r2SCAN+U predicts that double perovskite strontium nickel tungstate (space group I4/m) has a largest atomic moment of 1.71 μB, a magnetisation of 0.00 T and a lead of parallel spins over the best other order of -13 meV per magnetic atom. Experiment gives it an ordered moment of 1.9 μB (for Ni, give or take 0.2, at 1.5 K, by neutron diffraction, on a powder).
r²SCAN gives Er2Ru2Tl (space group Cmmm) (remark: 4f moments left out; the magnetic order is undecided) a largest atomic moment of 0.39 μB, a magnetisation of 0.09 T, a size of the spin polarisation at Fermi level of 24 % and a lead of parallel spins over the best other order of 0.0 meV per magnetic atom.
r2SCAN+U predicts that O3-LiO2V has a largest atomic moment of 1.48 μB and a magnetisation of 0.00 T.
r²SCAN predicts that Ti5NiSb2 (space group I4/mcm) has a largest atomic moment of 0.42 μB, a magnetisation of 0.21 T, a size of the spin polarisation at Fermi level of 30 % and a lead of parallel spins over the best other order of 5 meV per magnetic atom.
r2SCAN+rVV10 predicts that CoLiN (space group Pmma) has a largest atomic moment of 1.61 μB, a magnetisation of 0.00 T, a size of the spin polarisation at Fermi level of 0.0 % and a lead of parallel spins over the best other order of -226 meV per magnetic atom.
r²SCAN gives BEuGa2Ru2 (space group P4/mmm) a largest atomic moment of 6.62 μB, a magnetisation of 0.00 T, a size of the spin polarisation at Fermi level of 0.0 % and a lead of parallel spins over the best other order of -16 meV per magnetic atom.
r²SCAN predicts that AmC2Fe (space group Amm2) has a largest atomic moment of 6.07 μB, a magnetisation of 1.08 T, a size of the spin polarisation at Fermi level of 55 % and a lead of parallel spins over the best other order of 40 meV per magnetic atom.
r²SCAN gives BCGd (space group P-6m2) a largest atomic moment of 7.02 μB, a magnetisation of 0.00 T, a size of the spin polarisation at Fermi level of 0.0 % and a lead of parallel spins over the best other order of -8 meV per magnetic atom.
r²SCAN predicts that CoNp2Sb3 (space group P4mm) (remark: the magnetic order is undecided) has a largest atomic moment of 3.75 μB, a magnetisation of 0.00 T, a size of the spin polarisation at Fermi level of 0.0 % and a lead of parallel spins over the best other order of -148 meV per magnetic atom.
r²SCAN predicts that CaNdNi2 (space group R3m) (remark: 4f moments left out; the magnetic order is undecided) has a largest atomic moment of 0.37 μB, a magnetisation of 0.01 T, a size of the spin polarisation at Fermi level of 11 % and a lead of parallel spins over the best other order of -2 meV per magnetic atom.
r²SCAN predicts that Co2ZnGe (space group Fm-3m) has a largest atomic moment of 0.76 μB, a magnetisation of 0.00 T, a size of the spin polarisation at Fermi level of 0.0 % and a lead of parallel spins over the best other order of -33 meV per magnetic atom.
r²SCAN predicts that barium hexafluoroiridate(IV) (space group R-3) (remark: the magnetic order is undecided) has a largest atomic moment of 0.51 μB, a magnetisation of 0.10 T and a lead of parallel spins over the best other order of 0.0 meV per magnetic atom.
r²SCAN predicts that Be4HZr3 (space group Imm2) has a largest atomic moment of 0.06 μB, a magnetisation of 0.05 T, a size of the spin polarisation at Fermi level of 1 % and a lead of parallel spins over the best other order of 10.7 meV per magnetic atom.
r²SCAN gives SSiU (space group P4/nmm) (remark: the magnetic order is undecided) a largest atomic moment of 2.04 μB, a magnetisation of 0.00 T, a size of the spin polarisation at Fermi level of 0.0 % and a lead of parallel spins over the best other order of -1 meV per magnetic atom.
r2SCAN+rVV10 predicts that AgPaTe3 (space group Cm) (remark: the magnetic order is undecided) has a largest atomic moment of 0.35 μB, a magnetisation of 0.00 T, a size of the spin polarisation at Fermi level of 0.0 % and a lead of parallel spins over the best other order of -1.2 meV per magnetic atom.
r²SCAN gives B4UW (space group Cmmm) a largest atomic moment of 1.58 μB, a magnetisation of 0.00 T, a size of the spin polarisation at Fermi level of 0.0 % and a lead of parallel spins over the best other order of -25 meV per magnetic atom.
r²SCAN gives Fe13Ga7Ge3Mn5 (space group Pmm2) a largest atomic moment of 3.35 μB, a size of the spin polarisation at Fermi level of 14 % and a lead of parallel spins over the best other order of 6 meV per magnetic atom.
r²SCAN predicts that CaGdPd6 (space group Pmma) (remark: the magnetic order is undecided) has a largest atomic moment of 7.02 μB, a magnetisation of 0.60 T, a size of the spin polarisation at Fermi level of 1 % and a lead of parallel spins over the best other order of 0.0 meV per magnetic atom.
r²SCAN predicts that Ge2ReRu4V3 (space group R-3m) has a largest atomic moment of 1.00 μB, a magnetisation of 0.00 T, a size of the spin polarisation at Fermi level of 0.0 % and a lead of parallel spins over the best other order of -12 meV per magnetic atom.
r²SCAN predicts that Ni2Si2Ti (space group I4/mmm) (remark: the magnetic order is undecided) has a largest atomic moment of 0.12 μB, a magnetisation of 0.07 T, a size of the spin polarisation at Fermi level of 15 % and a lead of parallel spins over the best other order of 1 meV per magnetic atom.
r²SCAN predicts that Rb5GdO4 (space group P21/m) (remark: the magnetic order is undecided) has a largest atomic moment of 6.81 μB, a magnetisation of 0.35 T and a lead of parallel spins over the best other order of 0.0 meV per magnetic atom.
r²SCAN gives Sr2CuNiN2 (space group P21/m) a largest atomic moment of 0.49 μB, a magnetisation of 0.00 T and a lead of parallel spins over the best other order of -16 meV per magnetic atom.
r²SCAN gives Co2Ge3Ni4 (space group P63/mcm) a largest atomic moment of 1.57 μB, a magnetisation of 0.00 T, a size of the spin polarisation at Fermi level of 0.0 % and a lead of parallel spins over the best other order of -69 meV per magnetic atom.
r²SCAN gives Sc2Si2SrTh (space group P4/nmm) (remark: the magnetic order is undecided) a largest atomic moment of 0.18 μB, a magnetisation of 0.00 T, a size of the spin polarisation at Fermi level of 0.0 % and a lead of parallel spins over the best other order of 0.0 meV per magnetic atom.